First-principles data

Formula, Symmetry, Theory, Volume [Å³/atom], experimental value
La2CaGeO6, P21/c, DFT (PBE), 14, -
hexagonal GaP, -, DFT (r2SCAN), 20, GaP (F-43m): volume = 20.24 Å³/atom (diffraction)
Ti4CoC3, P63/mmc, DFT (r2SCAN), 11, -
GaRhV3Nb3, R3, DFT (PBE), 16, -